Simulation summary

Crystal & Space group & Case & lab value & Method & Remark & Result \\
\hline
Ga2S2Se & P-3m1 & at a pressure of 2 GPa & - & PBE+D3(BJ) & - & volume 21.6 Å³ per atom \\
Al4As3Sb & Cm & +1.5% biaxial strain in the (010) plane & - & GGA-PBEsol & doubtful & mean high-frequency relative permittivity 10.56; mean long-wavelength refractive index 3.249 \\
ordered Mo0.5W0.5Se2 & - & nanosheet & - & rev-vdW-DF2 & - & calculated minimum direct band gap 1.480 eV \\
Ba2YInSe5 & Cmc21 & - & - & r²SCAN & - & electron effective mass m* 0.24 m_e \\
Ag4PdNiSn2 & Pm & (001)-plane biaxial strain: +2% & - & GGA-PBEsol & - & unit-cell edge length a 5.142 Å; cell length b 4.675 Å; cell parameter along the c axis 5.623 Å; crystallographic density D_x 10.25 g/cm^3; ⟨d_NN⟩ 2.763 Å; minimum first-shell coordination distance d_min of Sn 2.710 Å \\
RbOs2O6 & Fd-3m & +1.5% uniaxial strain along [001] & unstrained RbOs2O6 (Fd-3m): volume = 14.37 Å³/atom (300 K, diffraction) & GGA-PBEsol & - & volume 14.6 Å³ per atom \\
PbZn5SeTe5 & P3m1 & - & - & MACE-MPA-0 (machine-learned potential) & - & volume 31.3 Å³ per atom \\
Sc2InGaO6 & P-6m2 & - & - & HSE & - & calculated minimum direct band gap 3.950 eV \\
Ti7NiSi8 & Cm & at a pressure of 8 GPa & - & PET-OMat-S (machine-learned potential) & - & volume 14.0 Å³ per atom \\
FePt2Ni & P4/mmm & (110)-plane biaxial strain: +2% & - & EAM (force field) & - & E_strained − E_unstrained 8.451 meV/atom; average in-plane stress (σ_xx + σ_yy)/2 (tensile > 0) 5.362 GPa \\
ScBN2 & R3m & - & - & GW (G₀W₀@PBE) & - & calculated energy gap 3.56 eV \\
Cd4S3Te & P3m1 & -1.2% biaxial strain in the (0001) plane & - & PET-MAD-S 1.6 (machine-learned potential) & - & lowest q = 0 optical phonon frequency ν_opt (minus sign if imaginary) 27.51 cm⁻¹ \\